## ilmenite-type MnSnO₃, ε_biax = -3% in the (0001) plane
MACE-MPA-0 (machine-learned potential) results
volume per atom: 12.2 Å³ per atom
experimental value: unstrained MnSnO3 (R-3): volume = 12.02 Å³/atom (diffraction)

## ordered In₀.₇₅Ga₀.₂₅P [P3m1, #156]
GFN1-xTB (tight binding) results
volume per atom: 25.4 Å³ per atom

## TiWO₅ [Amm2, #38], ε_biax = -1.2% in the (010) plane
PET-OMAD-S (machine-learned potential) results
volume per atom: 12.7 Å³ per atom

## wurtzite GaN [P6₃mc, #186], pressurized to 7.5 GPa
SevenNet-0 (machine-learned potential) results
volume per atom: 11.3 Å³ per atom
experimental value: GaN (P63mc) at ambient pressure: volume = 11.52 Å³/atom (diffraction)

## Ag2PbGeO4 [P-3m1], at 6 GPa
LDA results
volume per atom: 13.7 Å³ per atom

## NiRh₂ [I4/mmm, #139]
MACE-MPA-0 (machine-learned potential) results
volume per atom: 13.3 Å³ per atom

## Li4CuFeO4 [P2/m]
PBE results
volume per atom: 9.6 Å³ per atom

## B1 GeC
GFN1-xTB (tight binding) results
volume per atom: 10.6 Å³ per atom